DFT results

* Ca4Ag (space group I4/m): PET-OMAD-S (machine-learned potential) lowest zone-center optical phonon frequency (negative if imaginary) 79.78 cm^-1
* SrYAgSe3 (space group Cmcm): r2SCAN effective mass of electrons 0.70 m₀
* Na7SbO6 (space group R3): TASK calculated lowest direct band-gap energy E_dir 4.279 eV
* Cr2Ru (space group Fd-3m): HSE06 DOS within ~0.4 eV of E_F 0.593 states/eV per atom
* SrCdIn2Sn (space group I4mm): SevenNet-0 (machine-learned potential) single-crystal elastic constant C44 2.11 GPa, Voigt-Reuss-Hill Poisson ratio ν_VRH 0.455, longitudinal wave velocity of the polycrystalline aggregate 2.435 km/s, isotropic aggregate V_S 0.700 km/s, Debye characteristic temperature from elastic data 76.63 K
* Tl3Ga3S3Te2Se (space group P31m): SevenNet-0+D3(BJ) (machine-learned potential) bulk modulus 25 GPa
* alpha-Zn2V2O7, applied [010]–[100] shear of +1.5%: vdW-DF3-opt1 calculated lowest direct band-gap energy E_dir 2.554 eV
* cubic BP, -3.6% biaxial strain parallel to (111), zero out-of-plane strain: DD-RSH-CAM calculated energy band gap 1.61 eV; vs lab value: unstrained BP (F-43m): band gap 2.0 eV (298 K)
* MgZn2S3 (space group I-4m2), at 1 GPa: PBEsol volume 20.0 A^3/atom
* AgSbF4 (space group P4/mmm): TASK (remark: doubtful) m_h* (harmonic average over directions) 7.471 m₀
* Rb2TlInO4 (space group P2/m), (010) biaxial strain, ε = -1%: PBEsol lowest zone-center optical phonon frequency (negative if imaginary) 75.25 cm^-1, average ε_∞ 4.667, directionally averaged long-wavelength refractive index 2.160
* IrNiSn4 (space group P4/mmm): r2SCAN theoretical density 9.690 g/cm^3, average nearest-neighbor distance 2.709 angstrom, a-axis length 4.458 angstrom, length of lattice vector c 6.258 angstrom, mean Ir-site bond distance (CN = 8) 2.745 angstrom
* ordered Sn0.5Ge0.25Si0.25O2 (space group Cmmm): HSE06 calculated lowest direct band-gap energy E_dir 3.452 eV
* cuprite (Cu2O), under uniaxial strain of +3% in the [110] direction, other dimensions fixed: HSE06 calculated lowest direct band-gap energy E_dir 1.969 eV; vs lab value: unstrained Cu2O (cuprite, simple cubic, Pn-3m): band gap 2.12 eV (300 K, time-resolved two-photon photoemission)
* Ca3Sb2S4Te2 (space group R-3m), (0001) biaxial strain, ε = +1.5%: r2SCAN+D3(BJ) volume 26.6 A^3/atom
* MnAl (space group Pm-3m), -1% biaxial strain in the (111) plane: PBEsol (remark: doubtful) energy difference ΔE with respect to the unstrained lattice 2.859 meV atom⁻¹
* Sc3Pb2 (space group R-3m): r2SCAN DOS within ~0.2 eV of E_F 1.158 states/eV per atom
* ordered K0.5Na0.5MgBi (space group P4mm): PET-MAD-S 1.6 (machine-learned potential) volume 31.3 A^3/atom
* MgScPt (space group Cmcm): PET-OMat-S (machine-learned potential) lowest zone-center optical phonon frequency (negative if imaginary) 76.49 cm^-1
* ordered Hg0.5Zn0.5Se (space group I-42d): SCAN+rVV10 m_h* (harmonic average over directions) 0.117 m₀
* zircon-type ScVO4: HLE17 calculated energy band gap 2.63 eV; vs lab value: optical gap 3.49 eV (77 K, lowest band of the luminescence excitation spectrum)
* Sr2Au (space group Pnnm): vdW-DF-C09 DOS within ~0.2 eV of E_F 0.526 states/eV per atom
* GdCuMnGe2 (space group I-4m2), -3.6% biaxial strain in the (100) plane: PBEsol+U net magnetic moment μ 2.02 μB/atom
* InO (space group I4/mmm), +2% biaxial strain in the (001) plane: r2SCAN relative change in the (001) interplanar spacing -1.374 %